Computed values

PBEsol run on CdZnSe2 (P63mc), -1.5% biaxial strain in the (0001) plane finished: lowest zone-centre optic mode frequency (negative when imaginary) = 29.67 cm⁻¹
PET-MAD-S 1.6 (machine-learned potential) run on Mg5S4Se (R3m) finished: bulk modulus B0 = 55 GPa
PBEsol run on ordered Ge0.75Si0.25O2 (P2/m), +2.4% biaxial strain in the (010) plane finished: volume per atom = 9.4 A^3/atom
PBEsol run on Li2AgSn intermetallic (F-43m), at 10 GPa finished: volume per atom = 15.0 A^3/atom; vs measured: Li2AgSn (F-43m) at ambient pressure: volume 17.58 Å³/atom (diffraction)
PBE run on body-centered cubic Ti finished: volume per atom = 17.2 A^3/atom; vs measured: volume 17.68 Å³/atom (298 K, diffraction)
PBE+D3(BJ) run on ordered HfS0.5Se1.5 (P-3m1), P-3m1 order with 12% unlike pairs finished: computed E_gap = 0.21 eV; vs measured: HfS0.5Se1.5 (alloy, P-3m1): band gap 1.35 eV (300 K, optical absorption edge)
PBE run on HfZrIrP (Pm), on the lattice of HfZrCoP finished: mean distance to the closest neighbouring atom = 2.528 angstrom, average Ir-site bond length (2 nearest neighbors) = 2.431 angstrom
SevenNet-0 (machine-learned potential) run on ordered NiS0.5Se0.5 (P3m1) finished: formation enthalpy = -0.35 eV per atom
GFN1-xTB (tight binding) run on ordered Sn0.875Si0.125 (P3m1), +1.5% biaxial strain in the (10-10) plane finished: volume per atom = 33.0 A^3/atom
MACE-MPA-0 (machine-learned potential) run on ScNbNi2 (Pm), -3% uniaxial strain along [001] finished: volume per atom = 15.3 A^3/atom
PBEsol run on K5AgTe3 (potassium silver telluride) (P-62m), at 1 GPa finished: lattice constant a = 9.174 angstrom, c = 4.762 angstrom, density ρ = 3.283 g/cm³, mean distance to the closest neighbouring atom = 3.078 angstrom, shortest K nearest-neighbour distance = 3.239 angstrom, longest K bond length in the first coordination shell = 3.536 angstrom
r2SCAN run on petedunnite (CaZnSi2O6) (C2/c) (remark: without LO-TO splitting) finished: highest-frequency Γ mode without LO–TO splitting = 1051 cm⁻¹